Computed values

Calculations on rutile germanium dioxide (space group P4$_{2}$/mnm, tetragonal) with LDA yield an atomic volume of 9.2 Å3/atom. As measured, it has a volume of 9.26 Å³/atom (diffraction).
Calculations on monoclinic CaGe$_{2}$O$_{5}$ ((001) biaxial strain, ε = +2%) with PBEsol yield an atomic volume of 11.7 Å3/atom. Experimentally, unstrained CaGe2O5 (P1) has a volume of 11.28 Å³/atom (diffraction).